First-principles data

AgCuCdGeSe2S2 [C2]
functional: r2SCAN+rVV10
hole mass (harmonic mean over directions): 0.243 m_e
energy of mixing from AgCuCdGeSe4 and AgCuCdGeS4 in the I-4 structure: 4.763 meV/atom

Sn2GeSi [Pmm2]
functional: PET-OMat-S (machine-learned potential)
remark: without LO-TO splitting
highest zone-center phonon: 325 cm⁻¹

CuMg3S3Se [Cm, no. 8]
functional: DFT (PBEsol)
volume: 21.9 Å³ per atom

zinc nitride (ZnN) [F-43m, no. 216], in the unit cell of CoN
functional: SCAN
density of states within about 0.2 eV of the Fermi level: 0.592 states/eV per atom
mean Fermi velocity: 5.599 10⁵ m/s

BiLaO2Se [P2_1/m, no. 11]
functional: MACE-MPA-0 (machine-learned potential)
volume: 21.4 Å³ per atom

RbBrF2 [P63/mmc], +1% biaxial strain in the (0001) plane
functional: HSE06+BSE
binding energy of the lowest direct exciton: 3.717 eV
energy of the lowest bright exciton: 3.242 eV

CsGeSbI6 [P312], at 1 GPa
functional: hybrid DFT (HSE06)
change in volume: -9.850 %

α′-InAg3 [Pm-3m, no. 221]
functional: HSE12
remark: without LO-TO splitting
highest zone-center phonon: 146 cm⁻¹

CaNi3ZnAl intermetallic [P2/m, no. 10]
functional: PET-OMat-S (machine-learned potential)
lowest optical phonon at the zone centre (negative if imaginary): 117.8 cm⁻¹

HfTaMo4 intermetallic [Cmmm, no. 65]
functional: r2SCAN+SOC
calculated band gap: 0.00 eV

Ca4In [I4/m]
functional: DFT (r2SCAN)
remark: doubtful
density of states within about 0.2 eV of the Fermi level: 0.829 states/eV per atom

hafnium zirconium nitride (HfZr2N) [C2, no. 5]
functional: DFT-LDA
volume: 17.1 Å³ per atom

cinnabar (HgS) [P3221], -3% biaxial strain in the (10-10) plane
functional: PBEsol on HSE06 bands+SOC
electron mobility at 300 K (mean over directions): 51.50 cm²/(V s)
electron mobility at 300 K (in the strained plane, on average): 56.07 cm²/(V s)
electron mobility at 300 K (normal to the strained plane): 42.34 cm²/(V s)
hole mobility at 300 K (mean over directions): 18.89 cm²/(V s)
hole mobility at 300 K (in the strained plane, on average): 21.60 cm²/(V s)
hole mobility at 300 K (normal to the strained plane): 13.47 cm²/(V s)
expt.: unstrained HgS (cinnabar (α, hexagonal), P3121): electron mobility = 45 cm²/(V s)

potassium sulfide (KS8) [I-4m2, no. 119]
functional: DFT (PBEsol)
density of states within about 0.2 eV of the Fermi level: 0.437 states/eV per atom

CdMgSi2As4 [I-4, no. 82]
functional: DFT (PBEsol)
formation energy: -0.19 eV per atom

zirconium gold nitride (Zr3AuN) [Pm-3m, no. 221]
functional: hybrid DFT (HSE06)
formation energy: -1.05 eV per atom

RbMgBi intermetallic [P4/nmm, no. 129]
functional: DFT-LDA
formation energy: -0.54 eV per atom

MoTi3Si2Ge2 [Pmm2, no. 25]
functional: DFT (PBEsol)
phonon-limited resistivity at 300 K: 28.9 μΩ cm

Zn2Hg2Se3Te [Cm, no. 8], (001) biaxial strain, ε = -2.4%
functional: DFT (r2SCAN)
longest distance from Se to its first shell of neighbours: 2.650 Å
strain normal to the (001) plane: 2.832 %

hafnium telluride (HfTe) [I4_1md, no. 109]
functional: DFT-LDA
volume: 22.5 Å³ per atom

altaite (lead monotelluride), +3.6% axial strain in the [111] direction
functional: DFT (PBEsol)
volume: 33.8 Å³ per atom
expt.: unstrained PbTe (Fm-3m): volume = 33.90 Å³/atom (diffraction)

Be2Ge2PBiAs2 [C2, no. 5]
functional: r2SCAN+D3(BJ)
volume: 20.6 Å³ per atom

SrZn2Al2 [P4/mmm]
functional: DFT (PBEsol)
lowest optical phonon at the zone centre (negative if imaginary): 132.4 cm⁻¹
resistivity from phonons at 300 K (in the basal plane): 10.05 μΩ cm
resistivity from phonons at 300 K (along c): 14.74 μΩ cm
electron-phonon coupling constant λ: 0.314
electrons' mean free path at 300 K: 12.78 nm

WRu intermetallic [Pmma, no. 51], in the unit cell of WPt
functional: hybrid DFT (HSE06)
remark: without LO-TO splitting
highest zone-center phonon: 180 cm⁻¹